Calculated properties

* ZrTiO4(100) surface (C2/m), 15.2 Å film: PBEsol E_vac − E_CBM 4.07 eV
* fluorite-type Al2Cu (Fm-3m), Vac_Cu^{×}, 24-atom cell, Al-rich: SCAN (remark: doubtful: it includes the strain energy of another functional's geometry) formation energy 1.17 eV
* AuCuAl4(110) surface (Cmme), 8.8 Å film: PBEsol mean nearest-neighbor separation 2.509 Å, slab thickness between the outermost nuclei 7.236 Å, smallest interatomic separation 2.405 Å
* ZnSiO3 (Imm2), N_O (site 3 of 4), 1 in 30: LDA (remark: doubtful: it includes the strain energy of another functional's geometry) ΔE_sub 4.49 eV
* In2GaB3Al2P8 (Pm): PBEsol average electron effective mass 0.35 m₀
* Ni, (111) slab, about 10 Å thick, with Fe for the outermost Ni: PBEsol mean nearest-neighbor separation 2.451 Å, out-of-plane distance between the outermost atoms 8.084 Å, substituent–host nearest-neighbor distance in the film 2.458 Å
* AlSb (I-4m2): PBEsol average volume per atom 22.7 Å³ per atom [experiment: AlSb (F-43m): volume 28.86 Å³/atom (diffraction)]
* YAl2Ge2 (P-3m1), Vac_Y^{×}, 30-atom cell: PBEsol mean radial shift ⟨Δr⟩ of the defect's first neighbours (negative if inward) -0.099 Å, largest displacement magnitude among host-lattice atoms 0.109 Å
* ScIn3Te4(100) surface (I-42m), 8.3 Å film: MACE-MPA-0 (machine-learned potential) γ_surf 0.09 J m-2
* GeSi2O6 (C222): PBE average volume per atom 14.9 Å³ per atom
* alpha-Ga2O3(0001) surface (R-3c), 9.1 Å film: PBE+D3(BJ) E_vac − E_CBM 4.47 eV [experiment: Ga2O3 (C2/m): electron affinity 4 eV (approximate)]
* LuOs3B2 (P6/mmm): PBE electronic density of states near the Fermi level (within about 0.4 eV) 0.575 states/eV per atom
* GeSb2Te4 (R3m): r2SCAN+rVV10 a-axis length 4.245 Å, unit cell dimension c 42.06 Å, ρ 6.272 g/cm³, mean nearest-neighbor separation 2.968 Å, average layer spacing d_avg 14.02 Å [experiment: GeSb2Te4 (stable, layered, R-3m): density 6.467 g/cm³ (calculated from lattice parameters)]
* Ge2Sc2Te5 (P-3m1), Ge_Te^{×} (next to 3 Sc), 36-atom cell, from the pure elements: PET-OMAD-S (machine-learned potential) (remark: doubtful: it includes the strain energy of another functional's geometry) formation energy 3.14 eV
* NbNiSi(110) surface (F-43m), 10.0 Å film: PBE γ_surf 1.76 J m-2
* HfPtSe2Te2, 2D slab: PBEsol (remark: doubtful) work function φ 4.36 eV